TaMo$_{3}$S$_{8}$ in P-6m2, #187, Br-for-S substitution (Br$_\text{S}$) (site 3 of 4), 1 in 24
functional: r2SCAN+D3(BJ)
length of lattice vector a: 3.218 angstrom
length of lattice vector c: 24.50 angstrom
average nearest-neighbor distance at the 3-coordinate dopant site: 2.623 angstrom
relative change in volume per atom: 0.298 %

BaSrNb2O6 in P4/mmm
functional: PBEsol
length of lattice vector a: 4.044 angstrom
length of lattice vector c: 8.085 angstrom

D03 Cu$_{3}$Al, Pt-for-Cu substitution (Pt$_\text{Cu}$) (next to 4 Al and 4 Cu), 1 in 24
functional: LDA
length of lattice vector a: 5.717 angstrom
average nearest-neighbor distance at the 8-coordinate dopant site: 2.531 angstrom
relative change in volume per atom: 1.238 %

TeSe$_{5}$ in P1, #1
functional: PBEsol
length of lattice vector a: 4.072 angstrom
cell parameter along the b axis: 6.628 angstrom
length of lattice vector c: 6.654 angstrom

PtPd2 in P-3m1, Ni substituting for Pd (next to 12 Pd), 1 in 16
functional: PBE
length of lattice vector a: 2.776 angstrom
length of lattice vector c: 13.70 angstrom
average nearest-neighbor distance at the 12-coordinate dopant site: 2.754 angstrom
relative change in volume per atom: -0.884 %

AgAlO2 in P63/mmc
functional: PBEsol
length of lattice vector a: 2.882 angstrom
length of lattice vector c: 12.18 angstrom
experiment: a = 2.896, c = 12.219 Å (diffraction)

KNaLi$_{6}$Pb$_{2}$O$_{8}$ in P1, #1, Mg-for-Li substitution (Mg$_\text{Li}$) (site 5 of 6), 1 in 12
functional: r2SCAN
length of lattice vector a: 5.903 angstrom
cell parameter along the b axis: 6.028 angstrom
length of lattice vector c: 6.800 angstrom
average nearest-neighbor distance at the 4-coordinate dopant site: 1.948 angstrom
relative change in volume per atom: 2.335 %

InAlN$_{2}$ in P3m1, #156
functional: PBE
length of lattice vector a: 3.340 angstrom
length of lattice vector c: 16.44 angstrom